Computed values

With LDA, we obtain for the (100) surface of costibite CoSbS (Pmn21) (9.0 Å film) (remark: doubtful: it includes the strain energy of another functional's geometry) a surface formation energy of 1.38 J/m2.
With SevenNet-0 (machine-learned potential), we obtain for a neutral Nb antisite on the Sr site (NbSr) (site 1 of 2) in TiNb2Sr3O9 (P-3m1, #164) (relative to the pure elements, supercell of 30 atoms) a ΔE_f of 6.10 eV.
Calculations on the (11-20) facet of AuIrRb4C4 (P-3m1, #164) (film thickness 8.3 Å) with PET-MAD-S 1.6 (machine-learned potential) yield a surface formation energy of 0.37 J/m2.
With PBE, we obtain for the (110) facet of Al5Ni2IrRu2 (P4mm, #99) (film thickness 8.4 Å) a vacuum work function of 4.95 eV.
Calculations on a (110) film of InP (about 8 Å thick, with Y for the outermost In) with PBEsol yield an IP of 4.46 eV.
With HSE06@PBE, we obtain for the (100) facet of ZnHgMgTe3 (Imm2, #44) (film thickness 8.9 Å) an IP of 5.66 eV.
With rev-vdW-DF2, we obtain for a two-dimensional crystal of Pt3CrSe8 (P2/m, #10) (1L) an E_f of -0.26 eV atom⁻¹.
Calculations on Ta substituting for Ti (site 3 of 3) in Be4HfTi3Si4 (P2/m) (1 in 6) with PBEsol yield a unit-cell edge length a of 6.343 Å, a b lattice parameter of 3.663 Å, a length of lattice vector c of 6.615 Å, an average bond length at the dopant site (12 nearest neighbors) of 2.671 Å and a per-atom volume change ΔV/V_0 of 0.224 %.
Calculations on a two-dimensional crystal of Zr2S3Se with PBE yield an E_vac − E_CBM of 5.27 eV.
Calculations on substitutional Zn on the Al site (ZnAl) in Al12Nb (Im-3, #204) (1 out of 24) with RPBE (remark: doubtful: it includes the strain energy of another functional's geometry) yield a ΔE_sub of 0.38 eV.
With SevenNet-0+D3(BJ) (machine-learned potential), we obtain for beta-Si3N4 an E_f of -1.27 eV atom⁻¹. Experiment gives it a formation enthalpy of -828 kJ/mol, or -1.226 eV/atom (powder, 298.15 K, fluorine combustion calorimetry).
With r2SCAN, we obtain for Rb2B2SeS5 (P21) a ρ of 2.931 g/cm3, a mean nearest-neighbour distance of 2.231 Å, a unit-cell edge length a of 5.836 Å, a b lattice parameter of 12.11 Å, a length of lattice vector c of 7.135 Å and an angle between the a and c axes of the conventional cell of 104.1 °.
With rev-vdW-DF2, we obtain for a two-dimensional crystal of B2CTe (R3m, #160) (1L) a N(E) within ~0.2 eV of E_F of 0.398 states/eV per atom.
Calculations on the (100) surface of α-cristobalite SiO2 (P41212) (5.0 Å film) with HSE06 yield a computed lowest direct band-gap energy E_dir of 7.565 eV. Measurements on bulk SiO2 (P42/mnm) find an optical gap of 8.75 eV (single crystal, 290 K, optical absorption threshold).
With PBE, we obtain for a two-dimensional crystal of CrSiS3 (remark: not the ground state) a mean nearest-neighbour distance of 2.223 Å, a thickness excluding van der Waals radii of 3.078 Å, a unit-cell edge length a of 5.942 Å and an average distance between S and its 3 nearest neighbours of 2.359 Å.
Calculations on Ti2SrBaO6 (I4mm, #107) with PBEsol+U (remark: doubtful) yield a volume per atom of 12.4 Å^3/atom.
With PBEsol, we obtain for a neutral N vacancy (VN) in a sheet of ZrNCl (24-atom host supercell) (remark: doubtful) a vacuum work function of 4.53 eV.
Calculations on the (010) facet of TiSi (Cmmm, #65) (film thickness 10.5 Å) with PBE yield a vacuum work function of 3.64 eV.
Calculations on FeSb2 (Pnnm) with r2SCAN yield an E_f of 0.14 eV atom⁻¹. In experiments on FeSb2 (Pnnm), the formation enthalpy is -15.1 kJ/mol (298 K).
Calculations on TaW2 (P-3m1, #164) with PBE yield a N(E) within ~0.2 eV of E_F of 0.448 states/eV per atom and an average Fermi velocity of 7.172 10⁵ m/s.
Calculations on ZrSiC2 (R3m, #160) with HSE06 yield a computed electronic band gap of 1.71 eV.
Calculations on the (10-10) facet of lonsdaleite (C) (P63/mmc, #194) (slab thickness 4.4 Å, H-passivated) with PBE yield a computed lowest direct band-gap energy E_dir of 2.568 eV. Measurements on bulk C (diamond, Fd-3m) find a smallest direct gap of 7.02 eV (single crystal, 295 K, type IIb, optical).
Calculations on a two-dimensional crystal of MoSeTe (P-3m1, #164) (1L) with PBE0@PBE (remark: doubtful) yield an E_vac − E_CBM of 3.50 eV.
Calculations on the (100) facet of Al2InSbAs2 (Imm2, #44) (film thickness 4.2 Å) with HSE06 yield a computed lowest direct band-gap energy E_dir of 2.239 eV.